YAu6Al in C2/m by GGA-PBEsol => density of states within about 0.2 eV of the Fermi level 0.300 states/eV per atom, shear modulus (Hill average) 27.66 GPa, Young's modulus (Hill average) 77.77 GPa, Poisson's ratio (Hill average) 0.406, longitudinal speed of sound in a polycrystal 3.393 km/s, transverse speed of sound in a polycrystal 1.351 km/s
monoclinic La₃Pd₄Zn₄ in C2/m, substitutional Ga impurity at the Zn site (Ga(Zn)), substituted fraction x = 1/12 by BEEF-vdW => density of states within about 0.4 eV of the Fermi level 0.567 states/eV per atom
AgSn4Se5 in I4/m, (110) surface, 19.6 Å film by r²SCAN => mean distance to the nearest neighbour 2.796 Å, distance between the film's outermost nuclei 18.05 Å, shortest distance between two atoms 2.654 Å
CuAlF6 in R-3, neutral Al vacancy, 32-atom cell by MS-PBEl => net spin moment of the cell 5 μB, largest spin moment on one atom 1.210 μB
monoclinic Pb₇S₃Se₃Te in Cm, neutral vacant Se site (Vac(Se)) (site 2 of 3), 42-atom cell, chemical potentials of the pure elements by GGA-PBEsol (remark: doubtful: it relaxed to a cell whose proportions differ from the given one's by over 8%) => formation energy 2.24 eV
Sb₃AsS₆, neutral vacant S site (Vac(S)) (site 5 of 6) in a sheet, 40-atom simulation cell by HSE (remark: doubtful) => electron affinity 4.30 eV
HfGeO4 in I41/a, (101) surface, 4.4 Å film by HSE => ionization potential 8.11 eV
orthorhombic SrCu₂O₃ in Pmmn, substitutional Ba impurity at the Sr site (Ba(Sr)), substituted fraction x = 1/8 by r²SCAN => density of states within about 0.4 eV of the Fermi level 0.296 states/eV per atom
L21 TiPd₂In, (110) surface, film thickness 4.5 Å by HSE => density of states within about 0.2 eV of the Fermi level 0.626 states/eV per atom
monoclinic InTe in C2/m by r2SCAN+D3(BJ) => volume 36.1 Å³ per atom [lab value: InTe (Fm-3m): volume = 29.22 Å³/atom (diffraction)]
tetragonal TiNbWAl in P4mm, (110) surface, film thickness 11.5 Å by GGA-PBEsol => surface energy 2.44 J/m²
triclinic RbGaF₃ in P1, neutral Cu interstitial (Cuᵢ), 30-atom simulation cell by LC-ωPBE (remark: doubtful) => theoretical widest gap near the Fermi level 6.700 eV
monoclinic Hf₂NiGeSi in C2/m by BEEF-vdW (remark: doubtful: it includes the strain energy of another functional's geometry) => formation energy -0.75 eV per atom
monoclinic Si₂CGe in Pm, neutral vacant Si site (Vac(Si)) (site 3 of 8), 32-atom simulation cell by HSE => density of states within about 0.4 eV of the Fermi level 0.151 states/eV per atom
monoclinic CaMg₄NbO₆ in C2/m by GGA-PBEsol => density of states within about 0.4 eV of the Fermi level 0.447 states/eV per atom, energy of mixing from Mg5NbO6 and Ca5NbO6 in the C2/m structure 3.853 meV/atom
hexagonal Zr₆Al₂P in P6̄2m, (101̄0) surface, film thickness 19.5 Å by GGA-PBEsol => surface energy 1.96 J/m²
tetragonal RhCu₄Al₅ in P4/m, (110) surface, film thickness 18.6 Å by HSE => work function 4.18 eV
Ta₂NbP₃, (101̄0) slab, thickness ≈ 10 Å, indexed as {11-20} in the underlying hexagonal cell, Mo substituted for the outermost Ta by r²SCAN => work function 4.25 eV
tetragonal Ta₄NiPt in I422 by GGA-PBEsol => volume 16.3 Å³ per atom
tetragonal Au₂Ag in I4₁/amd by r²SCAN => lattice constant a 4.153 Å, lattice constant c 24.25 Å
tetragonal MnNi₂ in I4₁/amd by GGA-PBEsol => net magnetic moment 1.41 μB per atom
tetragonal Pb₆Cd₂TeSSe₆ in I4mm by WC (remark: doubtful: it includes the strain energy of another functional's geometry) => energy of mixing from Pb3CdSSe3 and Pb3CdTeSe3 in the P4mm structure 5.001 meV/atom
tetragonal Y₄Pt₄GaSn in P4/m by TM (remark: doubtful: it includes the strain energy of another functional's geometry) => formation energy -1.01 eV per atom
cubic K₄Ta₃NbO₁₂ in Im3̄m, neutral vacant O site (Vac(O)) (next to 1 Nb and 1 Ta), 40-atom cell, chemical potentials of the pure elements by GGA-PBEsol => formation energy 5.78 eV